Calculated properties

mercury beryllium telluride Hg3BeTe4 in No. 121, temperature: 600, bands: hse06, carriers: holes, doping: 19 by phonons at Γ and the response to a field (r2SCAN+rVV10) -> static permittivity entered in the AMSET transport calculation 19.2, polar phonon effective energy ħω_eff 12 meV
Cd2AsI in Pna21 by r2SCAN -> modulus of rigidity 10 GPa, E-modulus 26 GPa
C1 Sb1 Sc2 (10-12) in No. 194 by r2SCAN -> vacuum work function 3.15 eV
lithium orthoantimonate in No. 13 by r2SCAN -> volume per atom 9.4 Å³/atom; vs measured: volume = 9.49 Å³/atom (293 K, diffraction)
lithium nickel vanadate (001) in No. 74 by r2SCAN+U (remark: may be polar) -> γ_surf 2.16 J/m2
calcium pyrovanadate in No. 12 by r2SCAN -> incompressibility 79 GPa
As1 I2 La2 in No. 164 by rev-vdW-DF2 -> net magnetic moment μ 0.00 μB per atom
magnesium molybdenum oxide MgMo2O4 in No. 227 by HSE06 -> highest zone-centre vibrational wavenumber from HSE06, excluding the LO shift 643 cm-1, band strength A of the most intense infrared absorption with the HSE06 hybrid functional 2950 km/mol per formula unit, total IR intensity per unit volume (HSE06) 52.51 km/mol per Å³, fraction of the total IR intensity in the strongest line (HSE06) 69 %, HSE06 frequency of the most intense IR mode 439 cm-1
zinc sulfide (20-23) in No. 180 by r2SCAN+rVV10 (remark: perhaps lowered by a distortion) -> γ_surf 0.65 J/m2
Cu3Ga3Te4Se2 in C2 by AMSET without the carriers' screening of phonons (r2SCAN's bands fitted to HSE06's, with spin-orbit coupling) -> AMSET thermopower at n = 10¹⁹ cm⁻³ and T = 600 K -172 μV/K, polar optical phonon scattering rate of electrons in the pure crystal at 600 K 19.8 per ps, POP share of the total electron scattering rate at 600 K (pure crystal) 89 %, n-type electrical conductivity from AMSET at a carrier density of 10¹⁹ cm⁻³ and T = 600 K 400 S/cm
Mg5 S4 Se1 in No. 139 by perturbation theory (r2SCAN) -> high-frequency dielectric constant ε∞ used in the AMSET calculation 5.1
intermetallic NaAu4In2 in No. 139 by r2SCAN with the coupling to phonons -> r2SCAN Sommerfeld coefficient 8.06 mJ/(mol K²)